Simulation summary

NiPt2 [Fm-3m] by PBEsol (remark: without LO-TO splitting) → ω_max(Γ) 277 cm-1
orthorhombic In7Ga [Cmmm, no. 65] by PET-OMat-S (machine-learned potential) (remark: without LO-TO splitting) → ω_max(Γ) 113 cm-1
trigonal BiGa2N3 [P3m1, no. 156], in the InGa2N3 lattice by PET-OMat-S (machine-learned potential) (remark: without LO-TO splitting) → ω_max(Γ) 735 cm-1
cubic perovskite potassium magnesium hydride, (001) biaxial strain, ε = -0.75% by PBEsol (remark: without LO-TO splitting) → ω_max(Γ) 1259 cm-1
WMo3S5Se3 [Pm], +6.75% shear strain between [010] and [001] by GFN1-xTB (tight binding) (remark: doubtful: it relaxed to a cell whose proportions differ from the given one's by over 8%; without LO-TO splitting) → ω_max(Γ) 404 cm-1
wurtzite GaSb [P63mc] by MACE-MPA-0 (machine-learned potential) (remark: without LO-TO splitting) → ω_max(Γ) 203 cm-1 [lab value: GaSb (zinc blende, F-43m): highest zone-centre phonon 225.6 cm⁻¹ (Raman scattering)]
cubic CaLaTa2O6 [Fm-3m, no. 225] by MACE-MPA-0 (machine-learned potential) (remark: without LO-TO splitting) → ω_max(Γ) 677 cm-1
monoclinic CdPbSSe [Cm, no. 8] by PET-OMat-S (machine-learned potential) (remark: without LO-TO splitting) → ω_max(Γ) 280 cm-1